Computed values

Within LDA, monoclinic BaBiO3 (C2/m) (+3% uniaxial strain along [001]) is found to have a volume per atom of 16.1 Å³ per atom. Experiment gives unstrained BaBiO3 (C2/m) a volume of 16.42 Å³/atom (diffraction).
triclinic C₆H₁₀Cl₄N₄Pt (P1̄) (at 1.5 GPa) was studied in rVV10, where its volume per atom equals 11.5 Å³ per atom. As measured, C6H10Cl4N4Pt (P-1) at ambient pressure has a volume of 12.15 Å³/atom (293 K, diffraction).